Compound & Space group & System & Method & Remark & Result & lab value \\
\hline
Li2CaTiO4 & No. 121 & - & rigid-ion Morse (force field) & - & elastic constant C44 31.04 GPa; Poisson's ratio (Hill average) 0.371; longitudinal speed of sound in a polycrystal 6.482 km/s; transverse speed of sound in a polycrystal 2.935 km/s; elastic Debye temperature 437.9 K & - \\
AgCuAl4 & No. 156 & - & DFT (PBEsol) & - & elastic constant C44 51.40 GPa; Drude plasma energy (mean over directions) 8.033 eV; Drude plasma energy (in the basal plane) 7.918 eV; Drude plasma energy (along c) 8.257 eV; resistivity times mean free path, ρλ (mean over directions) 9.035 10⁻¹⁶ Ω m²; resistivity times mean free path, ρλ (in the basal plane) 9.028 10⁻¹⁶ Ω m² & - \\
CsNaAg2Se2 & No. 164 & - & PET-MAD-S 1.6 (machine-learned potential) & - & elastic constant C44 13.84 GPa; Poisson's ratio (Hill average) 0.291; longitudinal speed of sound in a polycrystal 3.079 km/s; transverse speed of sound in a polycrystal 1.672 km/s; elastic Debye temperature 184.9 K & - \\
IrPtSn4 & No. 123 & - & SG4 & - & elastic constant C44 42.32 GPa; Poisson's ratio (Hill average) 0.353; longitudinal speed of sound in a polycrystal 4.013 km/s; transverse speed of sound in a polycrystal 1.913 km/s; elastic Debye temperature 229.9 K & - \\
ordered AlP0.75As0.25 & No. 121 & - & PET-OMat-S (machine-learned potential) & - & elastic constant C44 57.89 GPa; Poisson's ratio (Hill average) 0.259; Vickers hardness (empirical estimate) 6.806 GPa; longitudinal speed of sound in a polycrystal 7.218 km/s; transverse speed of sound in a polycrystal 4.114 km/s; elastic Debye temperature 489.6 K & - \\
RhPdAs & F-43m & - & AM05 & - & elastic constant C44 53.90 GPa; Poisson's ratio (Hill average) 0.438 & - \\
YCu2Al & No. 166 & - & PET-MAD-S 1.6 (machine-learned potential) & - & elastic constant C44 44.75 GPa; Poisson's ratio (Hill average) 0.263; longitudinal speed of sound in a polycrystal 4.865 km/s; transverse speed of sound in a polycrystal 2.761 km/s; elastic Debye temperature 351.7 K & - \\
BaSnSeO6 & No. 149 & - & SevenNet-0+D3(BJ) (machine-learned potential) & - & elastic constant C44 35.36 GPa; Poisson's ratio (Hill average) 0.318; longitudinal speed of sound in a polycrystal 5.184 km/s; transverse speed of sound in a polycrystal 2.677 km/s; elastic Debye temperature 360.3 K & - \\
ZnHfN2 & No. 122 & - & PET-OMat-S (machine-learned potential) & - & elastic constant C44 62.83 GPa; Poisson's ratio (Hill average) 0.347; longitudinal speed of sound in a polycrystal 4.926 km/s; transverse speed of sound in a polycrystal 2.382 km/s; elastic Debye temperature 332.7 K & - \\
NiPdAu2In8 & No. 139 & - & MACE-MPA-0 (machine-learned potential) & - & elastic constant C44 24.82 GPa; Poisson's ratio (Hill average) 0.334; longitudinal speed of sound in a polycrystal 3.215 km/s; transverse speed of sound in a polycrystal 1.604 km/s; elastic Debye temperature 188.3 K & - \\
Hf2WS3Se3 & No. 156 & - & rVV10 & - & elastic constant C44 13.70 GPa; Poisson's ratio (Hill average) 0.230 & - \\
ordered Sn0.1Ge0.1Si0.8 & No. 160 & - & DFT (PBEsol) & - & elastic constant C44 45.70 GPa; Poisson's ratio (Hill average) 0.253; Vickers hardness (empirical estimate) 7.310 GPa; longitudinal speed of sound in a polycrystal 6.757 km/s; transverse speed of sound in a polycrystal 3.885 km/s; elastic Debye temperature 461.7 K & - \\
NiRh2 & No. 139 & - & PET-OMat-S (machine-learned potential) & - & elastic constant C44 155.0 GPa; Poisson's ratio (Hill average) 0.281; longitudinal speed of sound in a polycrystal 5.768 km/s; transverse speed of sound in a polycrystal 3.181 km/s; elastic Debye temperature 448.5 K & - \\
VTl2F4 & No. 139 & - & PET-OMat-S (machine-learned potential) & - & elastic constant C44 1.33 GPa; Poisson's ratio (Hill average) 0.401 & - \\
CoRh2In & No. 225 & - & hybrid DFT (HSE06) & - & elastic constant C44 103.1 GPa; largest spin moment on one atom 2.454 μB; Poisson's ratio (Hill average) 0.298; longitudinal speed of sound in a polycrystal 5.161 km/s; transverse speed of sound in a polycrystal 2.766 km/s; elastic Debye temperature 373.5 K & - \\
Hg2PbGeP4 & No. 82 & - & PET-OMat-S (machine-learned potential) & - & elastic constant C44 36.26 GPa; Poisson's ratio (Hill average) 0.296; longitudinal speed of sound in a polycrystal 3.724 km/s; transverse speed of sound in a polycrystal 2.003 km/s; elastic Debye temperature 226.1 K & - \\
Ga4AlN2As3 & No. 160 & - & PET-OMat-S (machine-learned potential) & - & elastic constant C44 36.83 GPa; Poisson's ratio (Hill average) 0.285; Vickers hardness (empirical estimate) 6.013 GPa; longitudinal speed of sound in a polycrystal 5.121 km/s; transverse speed of sound in a polycrystal 2.807 km/s; elastic Debye temperature 353.2 K & - \\
PdCuBiO & No. 129 & - & MACE-MPA-0 (machine-learned potential) & - & elastic constant C44 8.43 GPa; Poisson's ratio (Hill average) 0.359; longitudinal speed of sound in a polycrystal 3.157 km/s; transverse speed of sound in a polycrystal 1.481 km/s; elastic Debye temperature 183.9 K & - \\
Rb2AgAuTe2 & P-6m2 & - & hybrid DFT (HSE06) & - & elastic constant C44 10.41 GPa; Poisson's ratio (Hill average) 0.261; longitudinal speed of sound in a polycrystal 2.823 km/s; transverse speed of sound in a polycrystal 1.605 km/s; elastic Debye temperature 162.8 K & - \\
stannite Cu2HgGeTe4 & I-42m & - & PET-OMat-S+D3(BJ) (machine-learned potential) & - & elastic constant C44 25.82 GPa; Poisson's ratio (Hill average) 0.347; longitudinal speed of sound in a polycrystal 3.373 km/s; transverse speed of sound in a polycrystal 1.633 km/s; elastic Debye temperature 179.5 K & - \\
MgTaIr2 & No. 123 & - & SevenNet-l3i5 (machine-learned potential) & - & elastic constant C44 56.32 GPa; Poisson's ratio (Hill average) 0.336; longitudinal speed of sound in a polycrystal 3.963 km/s; transverse speed of sound in a polycrystal 1.972 km/s; elastic Debye temperature 259.5 K & - \\
Ta3Al2 & No. 127 & - & EAM (force field) & - & elastic constant C44 61.11 GPa; Poisson's ratio (Hill average) 0.393; longitudinal speed of sound in a polycrystal 4.377 km/s; transverse speed of sound in a polycrystal 1.840 km/s; elastic Debye temperature 238.6 K & - \\
NiPt3Au4 & No. 166 & - & MACE-MPA-0 (machine-learned potential) & - & elastic constant C44 32.12 GPa; highest zone-centre vibration of the computed cell 180.1 cm⁻¹; energy of mixing from PtAu and NiAu in the R-3m structure -7.940 meV/atom; Poisson's ratio (Hill average) 0.389; longitudinal speed of sound in a polycrystal 3.619 km/s; transverse speed of sound in a polycrystal 1.545 km/s & - \\
LaCoIrGe2 & I-4m2 & - & SevenNet-0 (machine-learned potential) & - & elastic constant C44 29.32 GPa; Poisson's ratio (Hill average) 0.380; longitudinal speed of sound in a polycrystal 3.945 km/s; transverse speed of sound in a polycrystal 1.738 km/s; elastic Debye temperature 221.0 K & - \\
InAl4P2As3 & No. 160 & - & PET-OMat-S (machine-learned potential) & - & elastic constant C44 33.50 GPa; Poisson's ratio (Hill average) 0.263; Vickers hardness (empirical estimate) 5.718 GPa; longitudinal speed of sound in a polycrystal 5.718 km/s; transverse speed of sound in a polycrystal 3.244 km/s; elastic Debye temperature 374.9 K & - \\
AuRh3 & No. 187 & - & PET-OMat-S (machine-learned potential) & - & elastic constant C44 37.84 GPa; Poisson's ratio (Hill average) 0.356; longitudinal speed of sound in a polycrystal 4.492 km/s; transverse speed of sound in a polycrystal 2.124 km/s; elastic Debye temperature 287.7 K & - \\
WTa2Pt & P4/mmm & on the lattice of WMo2Pt & PET-OMAD-S (machine-learned potential) & - & elastic constant C44 154.5 GPa; Poisson's ratio (Hill average) 0.426 & - \\
BaCa2Bi2 & No. 164 & - & PET-OMAD-S (machine-learned potential) & - & elastic constant C44 22.06 GPa; Poisson's ratio (Hill average) 0.269; longitudinal speed of sound in a polycrystal 2.963 km/s; transverse speed of sound in a polycrystal 1.667 km/s; elastic Debye temperature 162.3 K & - \\
gallium nitride & No. 36 & - & PET-OMAD-S (machine-learned potential) & - & elastic constant C44 87.42 GPa; Poisson's ratio (Hill average) 0.263; longitudinal speed of sound in a polycrystal 7.225 km/s; transverse speed of sound in a polycrystal 4.096 km/s; elastic Debye temperature 602.8 K & GaN (P63mc): Poisson's ratio = 0.23 (biaxial strain, survey of literature data, x-ray lattice strain), longitudinal speed of sound = 7.8 km/s (from the single-crystal elastic constants), transverse speed of sound = 4.44 km/s (from the single-crystal elastic constants); GaN (wurtzite, P63mc): Debye temperature = 600 K \\
BaRhIrAl2 & No. 119 & - & PET-OMat-S (machine-learned potential) & - & elastic constant C44 37.61 GPa; Poisson's ratio (Hill average) 0.230; longitudinal speed of sound in a polycrystal 3.866 km/s; transverse speed of sound in a polycrystal 2.290 km/s; elastic Debye temperature 271.4 K & - \\
Ba2SrAs2 & P-3m1 & - & DFT-LDA & - & elastic constant C44 18.77 GPa; highest zone-centre vibration of the computed cell 149.6 cm⁻¹; energy of mixing from Sr3As2 and Ba3As2 in the P-3m1 structure 28.94 meV/atom; Poisson's ratio (Hill average) 0.328; longitudinal speed of sound in a polycrystal 3.347 km/s; transverse speed of sound in a polycrystal 1.693 km/s & - \\
Ba3CaFe2O9 & No. 164 & - & MACE-MPA-0 (machine-learned potential) & not the ground state & elastic constant C44 40.90 GPa; highest zone-centre vibration of the computed cell 558.1 cm⁻¹; Poisson's ratio (Hill average) 0.288; longitudinal speed of sound in a polycrystal 5.163 km/s; transverse speed of sound in a polycrystal 2.815 km/s; elastic Debye temperature 386.5 K & - \\